Crystal; Symmetry; Case; Functional; Remark; Result; expt.
monoclinic Al4GaP5; Cm; -; WC; -; calculated smallest direct gap 1.938 eV; -
rhombohedral TaCrC2; R-3m; spins antiparallel between neighbouring (11-20) planes; DFT (PBEsol); -; net moment 0.00 μB per atom; -
rhombohedral HfSiC2; R3m; under +1.12% shear between [11-20] and [1-100]; r2SCAN meta-GGA; -; "energy relative to the unstrained cell 0.544 meV/atom; shear stress 1.173 GPa"; -
CPb3; P-4m2; +2% biaxial strain in the (001) plane; DFT (PBEsol); doubtful; energy relative to the unstrained cell 4.105 meV/atom; -
trigonal elemental selenium; -; 1.5 GPa; PBE+D3(BJ); -; volume 23.2 Å³ per atom; Se (P3221) at ambient pressure: volume 27.10 Å³/atom (diffraction)
Sc5BN6; P3m1; -; PET-MAD-S 1.6 (machine-learned potential); -; energy of formation -1.56 eV per atom; -
NbMo2ReS8; P-6m2; -2.25% biaxial strain in the (0001) plane; PBE+D3(BJ); -; "lattice constant a 3.129 Å; lattice constant c 23.92 Å; density 5.956 g/cm³; mean distance to the nearest neighbour 2.403 Å; shortest distance from Mo to its first shell of neighbours 2.394 Å; longest distance from Mo to its first shell of neighbours 2.398 Å"; -
trigonal Mo2TlScO8; P-3m1; -1.2% [0001] uniaxial strain; DFT (PBEsol); -; "hole mass (harmonic mean over directions) 1.186 m_e; energy relative to the unstrained cell 0.412 meV/atom; uniaxial stress, positive in tension -0.419 GPa"; -
trigonal GaInAs2; P3m1; -; DFT (PBEsol); -; lowest optical phonon at the zone centre (negative if imaginary) 35.25 cm⁻¹; -
CdBrI; P-4m2; -; PET-OMAD-S+D3(BJ) (machine-learned potential); -; volume 33.5 Å³ per atom; -
ilmenite NaSbO3; R-3; -; HSE06@PBE; -; calculated smallest direct gap 4.451 eV; band gap 3.6 eV (ilmenite)
high quartz (silicon(IV) oxide); -; (10-10) biaxial strain, ε = +0.8%; MACE-MPA-0 (machine-learned potential); -; volume 14.1 Å³ per atom; unstrained SiO2 (P6222): volume 13.23 Å³/atom (diffraction)
calcite-type cadmium(II) carbonate; -; -; GW (G0W0 from PBE); -; calculated smallest direct gap 5.528 eV; -
tetragonal AlFeLa2O6; P4/mmm; -; DFT (PBE); doubtful; net moment 0.25 μB per atom; -
α-chromium sesquioxide; -; (11-20) biaxial strain, ε = +1%; DFT (PBEsol); -; net moment 0.00 μB per atom; -
tetragonal Ti2BaSrO6; P4/mmm; (001) biaxial strain, ε = -2%; r²SCAN+D3(BJ); -; calculated band gap 2.22 eV; Ba0.5Sr0.5TiO3 (alloy, Pm-3m): optical gap 3.2 eV (film, spin-coated at 8000 rpm on Si, annealed at 850 C, Tauc plot from reflectance)